{"compound": "cubic spinel CdIn2O4", "method": "hybrid DFT (HSE06)", "calculated E_g^dir [eV]": 2.61}
{"compound": "rutile TiO2", "space_group": "P42/mnm", "system": "no spin", "measured": "TiO2 (rutile, P42/mnm): smallest direct gap 3.2 eV", "method": "DFT (r2SCAN)", "calculated E_g^dir [eV]": 2.21}
{"compound": "ZnW2O6", "space_group": "Pmn21", "method": "r²SCAN+U", "calculated E_g^dir [eV]": 0.89}
{"compound": "Y2MgSe4", "space_group": "Fd-3m", "method": "hybrid DFT (HSE06)", "calculated E_g^dir [eV]": 2.18}
{"compound": "AlGeTe", "space_group": "R-3m", "method": "vdW-DF-cx", "calculated E_g^dir [eV]": 0.46}
{"compound": "Bi2Sn2S5", "space_group": "P-3m1", "method": "hybrid DFT (HSE06)", "calculated E_g^dir [eV]": 0.80, "calculated electronic band gap E_g with SOC included [eV]": 0.31}
{"compound": "Ca2OI2", "space_group": "Ibam", "method": "hybrid DFT (HSE06)", "calculated E_g^dir [eV]": 4.53}
{"compound": "rocksalt YN", "measured": "smallest direct gap 1.45 eV (powder, optical absorption edge)", "method": "hybrid DFT (HSE06)", "calculated E_g^dir [eV]": 1.56}